Calculated properties

| Compound | Space group | System | expt. | Functional | Remark | Result |
|---|---|---|---|---|---|---|
| GaSnZn4 | No. 47 | - | - | r2SCAN+SOC | - | cell volume per atom 17.2 Å³ per atom |
| InTiZr | No. 107 | - | - | PBEsol | doubtful: the cell is unstable against strain in DFT | single-crystal elastic constant C11 101.7 GPa; single-crystal elastic constant C12 133.9 GPa; single-crystal elastic constant C13 99.21 GPa; single-crystal elastic constant C33 125.1 GPa; single-crystal elastic constant C44 98.07 GPa |
| SrCaY2Au4Zn4 | C2/m | +1.2% biaxial strain in the (001) plane | - | PBEsol | - | lowest Γ-point phonon frequency excluding acoustic modes (imaginary reported as negative) 39.51 1/cm |
| HfMg2O4 | No. 12 | - | - | SCAN | - | cell volume per atom 12.5 Å³ per atom |
| Au2Al2S2TeSe | P1 | - | - | PET-OMAD-S (machine-learned potential) | - | cell volume per atom 23.2 Å³ per atom |
| Hf2InMo | No. 123 | at a pressure of 4 GPa | - | PBEsol | - | cell volume per atom 18.9 Å³ per atom |
| ZrTiV2Si2 | P4mm | - | - | r2SCAN | - | density of states N(E) averaged over approximately EF ± 0.2 eV 0.484 states/eV per atom |
| Al4As4GaSb | No. 119 | - | - | r2SCAN | - | lowest Γ-point phonon frequency excluding acoustic modes (imaginary reported as negative) 61.97 1/cm |
| CaScZn4 | Pmmm | -1% biaxial strain in the (001) plane | - | HSE06 | - | cell volume per atom 19.2 Å³ per atom |
| FeGaLa6O2 | No. 225 | - | - | LDA+U | not the ground state | computed energy gap 0.00 eV |
| magnesium germanium nitride | No. 166 | - | - | PET-OMAD-S (machine-learned potential) | without LO-TO splitting | highest phonon wavenumber at q = 0 (without LO–TO splitting) 675 1/cm |
| MoRe2S5Se | No. 8 | - | - | PET-OMAD-S+D3(BJ) (machine-learned potential) | - | formation enthalpy -0.66 eV per atom |
| Au4LuSn | No. 191 | - | - | PBEsol | - | single-crystal elastic constant C33 125.8 GPa; single-crystal elastic constant C44 13.62 GPa; Poisson's ratio (Hill) 0.437; longitudinal wave velocity of the polycrystalline aggregate 2.934 km/s; vt (polycrystal) 0.980 km/s; Debye characteristic temperature from elastic data 123.2 K |
| Br4I2NbO2Ta | No. 8 | uniaxial [001] strain of +1.6% | - | r2SCAN+rVV10 | - | ΔE vs. the undeformed cell 0.397 meV per atom; uniaxial stress (+ tensile, − compressive) 0.283 GPa |
| Cu2HOCl | P4mm | - | - | r2SCAN+D3(BJ) | doubtful | lowest Γ-point phonon frequency excluding acoustic modes (imaginary reported as negative) -42.56 1/cm |
| CsNbS2 | P-6m2 | - | - | GW (G0W0 from HSE06) | - | computed energy gap 0.68 eV |
| CHf2MoN2 | No. 44 | - | - | HSE06 | - | density of states N(E) averaged over approximately EF ± 0.2 eV 0.267 states/eV per atom |
| Ga5PSb4 | R3m | - | - | PBEsol | - | formation enthalpy -0.13 eV per atom |
| monoclinic Cu2S3Si | - | - | - | r2SCAN+D4 | - | cell volume per atom 17.2 Å³ per atom |
| CuMn2O6Sn | No. 146 | - | - | mBEEF | - | density of states N(E) averaged over approximately EF ± 0.2 eV 0.724 states/eV per atom; spin polarization around the Fermi energy -5.68 %; maximum site-projected spin moment 3.904 μ_B |
| silver indium selenide | No. 166 | - | AgInSe2 (I-42d): volume = 27.00 Å³/atom (diffraction) | r2SCAN | - | cell volume per atom 22.6 Å³ per atom |
| InPd2 | No. 160 | - | - | PBEsol | without LO-TO splitting | highest phonon wavenumber at q = 0 (without LO–TO splitting) 208 1/cm |
| AuBa2Sb | No. 166 | - | - | PBEsol on HSE06 bands + spin-orbit coupling | - | electron mobility (directional average, 300 K) 316.4 cm²/Vs; isotropically averaged hole mobility (T = 300 K) 123.5 cm²/Vs |
| zinc-blende InSb | F-43m | - | band gap = 0.18 eV (zincblende, 298 K) | HSE06 | - | computed energy gap 0.30 eV |
| Au2Cu | I4/mmm | - | - | HSE06 | - | cell volume per atom 15.8 Å³ per atom |
| BaCl3ISr | No. 160 | - | - | HSE06 | - | formation enthalpy -2.54 eV per atom |
| Be3Cd3Se2Te4 | No. 156 | - | - | WC | doubtful: the gap is so narrow that the bands may be inverted | me* 0.09 m_0 |
| MgHgTe2 | P-4m2 | - | - | WC | - | computed energy gap 0.52 eV |
| AlLaNi3Zn | No. 10 | - | - | MACE-MPA-0 (machine-learned potential) | - | cell volume per atom 15.8 Å³ per atom |
| AgKO2 | No. 15 | - | - | r2SCAN+D4 | without LO-TO splitting | highest phonon wavenumber at q = 0 (without LO–TO splitting) 598 1/cm |
| rubidium tellurite | No. 150 | +1.5% (0001) biaxial strain | - | HSE06 | - | computed energy gap 4.78 eV |
| BaCaMgTe3 | Cmcm | -3% biaxial strain in the (100) plane | - | r2SCAN | without LO-TO splitting | highest phonon wavenumber at q = 0 (without LO–TO splitting) 281 1/cm |